DFT results

PBEsol predicts that PbGe3 in P-4m2 (+1% biaxial strain in the (110) plane, other dimensions held) has an electronic density of states near the Fermi level (within about 0.2 eV) of 0.131 states/eV per atom, a strain energy E<sub>s</sub> of 1.945 meV atom⁻¹ and an average in-plane stress (σ<sub>xx</sub> + σ<sub>yy</sub>)/2 (tensile > 0) of 1.121 GPa.

rVV10 gives C<sub>22</sub>H<sub>12</sub>S<sub>2</sub> in P2<sub>1</sub> a mean atomic volume of 10 Å^3/atom. Experimentally, it has a volume of 10.66 Å³/atom (293 K, diffraction).

PBEsol predicts that TaNb3C4 in Pm-3m has a mean atomic volume of 11 Å^3/atom.

PBEsol predicts that Ru2CoNi2Al3 in R3m has an electronic density of states near the Fermi level (within about 0.2 eV) of 0.761 states/eV per atom, a spin polarisation near the Fermi level of -48.40 % and a largest local magnetic moment (spin contribution) of 1.675 μ_B.

PBEsol predicts that indium aluminum nitride (InAl<sub>3</sub>N<sub>4</sub>) in Pm (under biaxial strain of +1% in the (001) plane) has a static dielectric constant of 10.

LDA predicts that chromous bromide in C2/m has a net magnetic moment μ of 0.0 μB per atom.

TM gives β-iron disilicide a mean atomic volume of 12 Å^3/atom. Experiment gives it a volume of 12.54 Å³/atom (diffraction).

PBEsol gives cadmium manganite in Imma a ΔE<sub>f</sub> of -1.4 eV/atom.

MACE-MPA-0 (machine-learned potential) predicts that ScCr<sub>5</sub> intermetallic in C2/m has a G<sub>VRH</sub> of 60.73 GPa, an E<sub>Hill</sub> of 161.0 GPa, a Poisson's ratio (Hill) of 0.325, a v<sub>L</sub> (polycrystal) of 6.041 km s⁻¹, a v<sub>t</sub> (polycrystal) of 3.074 km s⁻¹ and a θ<sub>D</sub> from elastic constants of 434.7 K.

TM predicts that Ti<sub>5</sub>S<sub>4</sub>Se<sub>6</sub> in Cm (Cm ordered phase, 47% dissimilar pairs) has an electronic density of states near the Fermi level (within about 0.4 eV) of 0.298 states/eV per atom.

HSE06+D3 gives C16H4F6P2Se2 in P-1 (at 6 GPa) a unit cell dimension a of 3.513 Å, a lattice parameter b of 5.768 Å, a c of 15.61 Å, a ρ of 2.817 g/cm³, a ⟨d<sub>NN</sub>⟩ of 1.340 Å and a smallest first-neighbour distance of carbon of 1.074 Å.

r²SCAN+rVV10 gives NbVS<sub>2</sub>Se<sub>2</sub> in P-3m1 (AFM, alternating (0001) planes) an electronic density of states near the Fermi level (within about 0.4 eV) of 0.547 states/eV per atom, a largest local magnetic moment (spin contribution) of 1.281 μ_B and a total energy referenced to the ferromagnetically initialised calculation of -3.34 meV per V atom.

r²SCAN+rVV10 predicts that Cs<sub>3</sub>BiAs<sub>6</sub>Se<sub>12</sub> in P-3 has a harmonic mean of the directional hole effective masses of 1.903 m_0.

PBEsol predicts that Co<sub>2</sub>Ga<sub>2</sub>Sn intermetallic in P-3m1 has a ρ of 8.523 g/cm³, a ⟨d<sub>NN</sub>⟩ of 2.406 Å, a unit cell dimension a of 4.173 Å, a c of 4.858 Å and a mean distance between the cobalt site and the 11 closest atoms of 2.605 Å.

B3PW91 predicts that cadmium zirconate in Pnma has a computed direct band gap of 4.512 eV.

MGGAC gives Na2SiN2 in C2/m (on the lattice of Na2CN2) a harmonic mean of the directional hole effective masses of 1.558 m_0.